According to PBEsol, the (11-20) surface plane of vanadium aluminum carbide (R3m) (film thickness 5.8 Å) has a work function of 4.12 eV.

According to LDA, Cd6SeTe5 (P3m1) has a theoretical widest gap near the Fermi level of 0.235 eV and a theoretical gap between filled and empty levels of 0.235 eV.

At the r2SCAN level, a neutral Au vacancy in Pd7Au2 (P-31m) (27-atom cell, Au-rich) shows a formation energy of 1.35 eV.

At the EV93 level, the (10-10) surface of BaRh2Sb (R-3m) (6.5 Å film) shows a work function of 3.11 eV.

In experiments on Ta5Ga3 (I4/mcm), the formation enthalpy is -226.4 kJ/mol (powder, direct synthesis calorimetry at 1373 K). According to GAM, Ta5Ga3 (I4/mcm) (remark: doubtful: it includes the strain energy of another functional's geometry) has a formation energy of -0.39 eV/atom.

At the rVV10 level, substitutional Nb on the Zr site (NbZr) (site 1 of 3) in Zr3SSe5 (P3m1) (1-in-12 replacement) shows a theoretical gap between filled and empty levels of 0.000 eV.

According to PBEsol, the (100) surface of Sc5NO5 (C2/m) (9.4 Å film) has a surface energy of 2.59 J/m2.

According to vdW-DF-C09, Li2AgAsSe4 (I-42m) (remark: doubtful) has an electron effective mass of 0.32 m_e.